Calculations on La$_{4}$SnPb$_{3}$O$_{4}$ (space group I4mm) with BEEF-vdW yield a mean atomic volume of 24.8 Å³/atom.
Calculations on ordered Mg$_{0.5}$Zn$_{0.5}$O (space group R3m) (-2% biaxial strain in the (0001) plane) with GLLB-SC yield a computed minimum direct band gap of 3.901 eV. When Mg0.5Zn0.5O (alloy, P63mc) is measured, the band gap is 4.5 eV (film).